DFT results

Calculations on Ag2Cu3InSn2 (Pm) (at 3 GPa) with GGA-PBE yield a theoretical band gap of 0.0 eV.
With HSE06@PBE, we obtain for α-LiAlO2 (+1% (11-20) biaxial strain, out-of-plane dimension fixed) a theoretical band gap of 8.5 eV.
Experimentally, WSi2 (hexagonal, P6222) has a band gap of 0.4 eV (film, resistivity vs temperature). With HSE06, we obtain for hexagonal WSi2 a theoretical band gap of 0.5 eV.
Calculations on ordered Ba0.5Ca0.5F2 (R-3m) with AM05 yield a theoretical band gap of 6.5 eV.
Experiment gives unstrained NaBr (Fm-3m) a band gap of 7.1 eV. With HSE06, we obtain for NaBr (Fm-3m) (on the lattice of AgBr) a theoretical band gap of 5.7 eV.
With r²SCAN+rVV10, we obtain for WPF (P-6m2) (at a pressure of 3 GPa) a theoretical band gap of 0.0 eV.
Calculations on Hf2ZrTiO8 (P2/m) (+1% uniaxial strain along [001]) with WC yield a theoretical band gap of 2.3 eV.
Calculations on barium calcium hafnium oxide (Ba2CaHf3O9) (P4/mmm) with GGA-PBE yield a theoretical band gap of 3.6 eV.